DFT results

According to RPBE, an isolated sheet of MoSe₂ (+1% biaxial strain in its plane) has an electron affinity of 4.02 eV.
According to SevenNet-0 (machine-learned potential), ordered CuIn₀.₅Ga₀.₅O₂ [Imm2] has a shear modulus (Hill average) of 35.72 GPa, a Young's modulus (Hill average) of 98.66 GPa, a Poisson's ratio (Hill average) of 0.381, a longitudinal speed of sound in a polycrystal of 5.531 km/s, a transverse speed of sound in a polycrystal of 2.425 km/s and an elastic Debye temperature of 348.1 K.
According to MS2, Cd2SSe [P4/mmm] has a calculated band gap of 0.00 eV.
At the PET-OMat-S (machine-learned potential) level, ordered Cd₀.₄Hg₀.₄Zn₀.₂Te [Imm2] shows an energy of formation of -0.33 eV per atom.
At the GFN1-xTB (tight binding) level, GeSi7 [Amm2] (+1% biaxial strain in the (100) plane) shows a volume of 22.6 Å³ per atom.
At the PBEsol level, CdZn₂Sn [F4̄3m] (remark: doubtful: the k-mesh, or the interpolation on it, may be too coarse) shows a density of states within about 0.2 eV of the Fermi level of 0.338 states/eV per atom.
According to MACE-MPA-0 (machine-learned potential), Cr₆CdGe [Pm3̄] (+1.6% biaxial strain in the (001) plane, other dimensions held) has an energy relative to the unstrained cell of 7.742 meV/atom and a mean in-plane stress, positive in tension of 5.649 GPa.
According to PBE, ordered YIn₀.₅Ga₀.₅O₃ [P6̄m2] (+1.2% shear strain between [11-20] and [0001]) has a mean distance to the nearest neighbour of 2.083 Å, a shortest distance from O to its first shell of neighbours of 1.882 Å and a longest distance from O to its first shell of neighbours of 2.326 Å.
According to MACE-MPA-0 (machine-learned potential), AuTlTe₂ [I4̄m2] (-0.75% biaxial strain in the (001) plane) has an energy relative to the unstrained cell of 0.095 meV/atom and a mean in-plane stress, positive in tension of -0.067 GPa.
At the MACE-MPA-0 (machine-learned potential) level, Ti₂CoNi₃Si₆ [Amm2] (+3% uniaxial strain along [001]) (remark: doubtful: it relaxed to a cell whose proportions differ from the given one's by over 8%) shows a volume of 13.8 Å³ per atom.
According to RPBE, an isolated sheet of NaGaI₄ has an ionization potential of 6.21 eV.
At the MACE-MPA-0 (machine-learned potential) level, HfWTi₂O₈ [Cm] (+1.5% uniaxial strain along [010]) shows an energy relative to the unstrained cell of 1.623 meV/atom and a uniaxial stress, positive in tension of 2.566 GPa.
According to BLYP, CuCrOS [Pm] has a net moment of 0.00 μB per atom.
At the PBE level, Sr₂Si [Fm3̄m] (on the lattice of Ca2Si) shows a shear modulus (Hill average) of 17.79 GPa, a Young's modulus (Hill average) of 48.34 GPa, an elastic constant C11 of 87.73 GPa, an elastic constant C12 of 41.36 GPa, an elastic constant C44 of 14.89 GPa and a Poisson's ratio (Hill average) of 0.358.
At the PBEsol level, an isolated sheet of ordered Ge₀.₅Sn₀.₅Se₂ (on the lattice of ZrSnSe4) shows an electron affinity of 5.72 eV.
According to r2SCAN, Pb₃ZrTi₂O₉ [Cmmm] (at 4.5 GPa) has a volume of 12.7 Å³ per atom.
According to r2SCAN, zincblende Si₀.₅Ge₀.₅ (+5.4% shear strain between [110] and [001]) has a lowest optical phonon at the zone centre (negative if imaginary) of 403.6 cm⁻¹ and a mean electronic relative permittivity of 13.15.
At the PBEsol level, Cd₆S₃Se₂Te [Cm] (+1.6% uniaxial strain along [010]) shows a longest distance from Te to its first shell of neighbours of 2.791 Å and a mean transverse strain of -0.584 %.
At the HSE06 level, an isolated sheet of MoS₂ (+0.75% uniaxial strain along a shortest lattice vector) shows a calculated smallest direct gap of 2.273 eV.
At the MACE-MPA-0 (machine-learned potential) level, Ge2SnSiO8 [Immm] (-0.8% biaxial strain in the (010) plane) shows a volume of 9.9 Å³ per atom.
According to LAK, FeBiI [Pmn2₁] (-2.25% uniaxial strain along [001]) has a net moment of 0.65 μB per atom.
At the PET-OMAD-S (machine-learned potential) level, beta-LiAl shows a lowest optical phonon at the zone centre (negative if imaginary) of 270.4 cm⁻¹.
At the LDA level, GaIn2P2As [P3m1] shows an energy of formation of -0.25 eV per atom.
At the r2SCAN level, RuIn3 [P42/mnm] (+3.6% biaxial strain in the (001) plane) shows a strain normal to the (001) plane of -4.073 %.
At the GFN1-xTB (tight binding) level, SnSi5Ge6 [Pmm2] (-1.5% uniaxial strain along [100], other dimensions held) shows an energy relative to the unstrained cell of 2.161 meV/atom and a uniaxial stress, positive in tension of -1.982 GPa.
At the HSE06 level, matlockite-type BaFBr [P4/nmm] (-2.4% uniaxial strain along [110]) shows a calculated band gap of 5.95 eV. When unstrained BaFBr (P4/nmm) is measured, the optical gap is 7.6 eV (excitation spectrum threshold).
At the PBE+U level, Mn₂ZnO₃ [Immm] shows a lattice constant a of 3.125 Å, a lattice constant b of 4.470 Å and a lattice constant c of 9.438 Å.
At the SCAN level, ordered Ga₄Sn₀.₅Ge₀.₅O₈ [P1̄] shows a mean electron mass of 0.27 electron masses.
According to HSE06@PBE, an isolated sheet of CdPSe₃ (+2% biaxial strain in its plane) has an ionization potential of 6.22 eV.
At the PBE+rVV10L level, Mo2S2SeTe [P3m1] (-0.5% biaxial strain in the (0001) plane) shows a volume of 20.4 Å³ per atom.
According to SevenNet-l3i5 (machine-learned potential), Cr3NiBi4 [P-3m1] has a shear modulus (Hill average) of 18.89 GPa, a Young's modulus (Hill average) of 51.28 GPa, an elastic constant C11 of 75.43 GPa, an elastic constant C12 of 48.89 GPa, an elastic constant C13 of 51.69 GPa and an elastic constant C33 of 84.40 GPa.
According to PBE, V4CuAs [P4/mcc] has a net moment of 0.11 μB per atom.